DFT results

VCuBr$_{2}$F (P2/m), P = 10 GPa by DFT-r2SCAN (remark: doubtful) -> calculated bandgap 0.45 eV
BaSrTi$_{2}$O$_{6}$ (Cm), +2% biaxial strain parallel to (001) by DFT-HSE06 -> calculated bandgap 3.73 eV [observed: Ba0.5Sr0.5TiO3 (alloy, Pm-3m): optical gap = 3.96 eV (film)]
TiVN2 (Pmm2) by SCAN -> calculated bandgap 0.00 eV
MgCdSSe (R3m) by HSE06@PBE -> calculated bandgap 2.61 eV
BaHg$_{2}$Si$_{2}$Se$_{7}$ (Pc) by DFT-PBEsol -> calculated bandgap 1.06 eV
KSe$_{3}$I (R3m), keeping the KS$_{3}$I lattice by DFT-PBEsol -> calculated bandgap 0.32 eV
orthorhombic Hg2Mg2SeSTe2 (Pmm2, #25) by PW91 -> calculated bandgap 0.51 eV
Ga$_{5}$AlAs$_{6}$ (C222), +2% biaxial strain parallel to (001) by HSE06@PBE -> calculated bandgap 0.71 eV
InGa$_{2}$P$_{3}$ (I-4m2), +1.5% biaxial strain parallel to (110) by HSE06@PBE -> calculated bandgap 1.86 eV
Ruddlesden-Popper Ba$_{2}$PbO$_{4}$ (I4/mmm) by HSE06@PBE -> calculated bandgap 2.52 eV [observed: band gap = 1.7 eV (tetragonal, powder)]
Fe$_{5}$Ni (Cmmm), +1% [100] uniaxial strain by DFT-PBE -> calculated bandgap 0.00 eV
antiperovskite Co$_{3}$InN, keeping the Co$_{3}$CdN lattice by DFT-PBEsol -> calculated bandgap 0.00 eV
AgGaO$_{2}$ (R-3m), keeping the AgInO$_{2}$ lattice by optB88-vdW -> calculated bandgap 0.00 eV [observed: unstrained AgGaO2 (β, cristobalite type): band gap = 2.18 eV]
2H-SiC (P63mc), -3% uniaxial strain along [1-100], other dimensions held by HSE06@PBE -> calculated bandgap 2.92 eV [observed: unstrained SiC (2H, P63mc): band gap = 3.2 eV]
GaScCl$_{6}$ (R3) by GW (G₀W₀@PBE) -> calculated bandgap 5.81 eV
Zn3SSe2 (Cmc21), -1.5% biaxial strain in the (100) plane by DFT-PBE -> calculated bandgap 1.67 eV